Calculated properties

Within PET-MAD-S 1.6 (machine-learned potential), ZnCdSSe [Pmm2] (-0.8% uniaxial strain along [001]) (remark: without LO-TO splitting) is found to have an ω_max(Γ) of 274 cm-1.
Within PET-OMat-S (machine-learned potential), Mg3HgS2Te2 [P3m1] (remark: without LO-TO splitting) is found to have an ω_max(Γ) of 358 cm-1.
anatase-type SnO2 was studied in MACE-MPA-0 (machine-learned potential) (remark: without LO-TO splitting), where its ω_max(Γ) equals 618 cm-1. In the lab, SnO2 (rutile, P42/mnm) shows a highest zone-centre phonon of 779.2 cm⁻¹ (powder, Raman).
AlGa2InS6 [R3] was studied in MACE-MPA-0 (machine-learned potential) (remark: without LO-TO splitting), where its ω_max(Γ) equals 336 cm-1.
SnSi3C4 [P-43m] (+0.5% uniaxial strain along [111]) was studied in PET-MAD-S 1.6 (machine-learned potential) (remark: without LO-TO splitting), where its ω_max(Γ) equals 828 cm-1.
Within DFT (PBE), zinc blende BP (remark: without LO-TO splitting) is found to have an ω_max(Γ) of 800 cm-1. Experiment gives it a highest zone-centre phonon of 794 cm⁻¹ (zinc blende, 300 K, Raman scattering).
Within PET-OMat-S (machine-learned potential), AlNbHfC [P-3m1] (remark: without LO-TO splitting) is found to have an ω_max(Γ) of 617 cm-1.
Within DFT (PBE), Al4P3As [P-4m2] (remark: without LO-TO splitting) is found to have an ω_max(Γ) of 451 cm-1.
GaIn2P3 [I-4m2] (-2% biaxial strain in the (001) plane) was studied in SevenNet-0 (machine-learned potential) (remark: without LO-TO splitting), where its ω_max(Γ) equals 334 cm-1.
AlScO3 [P3m1] (at 10 GPa) was studied in SevenNet-0 (machine-learned potential) (remark: without LO-TO splitting), where its ω_max(Γ) equals 743 cm-1.
Within PET-OMAD-S (machine-learned potential), NbTaSi2 [R-3m] (remark: without LO-TO splitting) is found to have an ω_max(Γ) of 382 cm-1.
Within EAM (force field), Ti3Cu2Al2 [I4mm] (remark: without LO-TO splitting) is found to have an ω_max(Γ) of 277 cm-1.
HfO2 [P42/nmc] was studied in LAK (remark: without LO-TO splitting), where its ω_max(Γ) equals 675 cm-1. Measurements on HfO2 (P21/c) find a highest zone-centre phonon of 773 cm⁻¹ (Raman scattering).
Within SevenNet-0 (machine-learned potential), Co3NiCu [R3m] (remark: without LO-TO splitting) is found to have an ω_max(Γ) of 276 cm-1.
Within PET-MAD-S 1.6 (machine-learned potential), antifluorite Li2Te (+2.25% uniaxial strain along [001], other dimensions held) (remark: without LO-TO splitting) is found to have an ω_max(Γ) of 284 cm-1.
Within PET-OMAD-S (machine-learned potential), Ge3Sn3N8 [R3] (remark: without LO-TO splitting) is found to have an ω_max(Γ) of 789 cm-1.
Within PET-OMat-S (machine-learned potential), Al3As2Sb [P3m1] (+1.5% biaxial strain in the (10-10) plane, other dimensions held) (remark: without LO-TO splitting) is found to have an ω_max(Γ) of 341 cm-1.
Within DFT (PBEsol), Li2SbVO6 [R-3] (remark: without LO-TO splitting) is found to have an ω_max(Γ) of 797 cm-1.
Within DFT (PBEsol), rock salt VC (+1% biaxial strain in the (001) plane) (remark: without LO-TO splitting) is found to have an ω_max(Γ) of 585 cm-1.
Within DFT (PBEsol), Zn4S3Te [P3m1] (remark: without LO-TO splitting) is found to have an ω_max(Γ) of 334 cm-1.
Within DFT (PBE), SnSi2Ge3 [I-4m2] (+2% biaxial strain in the (001) plane) (remark: without LO-TO splitting) is found to have an ω_max(Γ) of 355 cm-1.
Within PET-OMat-S (machine-learned potential), Cu3Au-type Zn3Ti (remark: without LO-TO splitting) is found to have an ω_max(Γ) of 251 cm-1.
δ′-NbN was studied in DFT (PBE) (remark: without LO-TO splitting), where its ω_max(Γ) equals 533 cm-1.
hexagonal graphite (C) (+1% biaxial strain in the (0001) plane) was studied in vdW-DF (remark: without LO-TO splitting), where its ω_max(Γ) equals 1443 cm-1. Experiment gives unstrained C (graphite, P63/mmc) a highest zone-centre phonon of 1588 cm⁻¹ (E2u intralayer mode, IR active, infrared reflectance).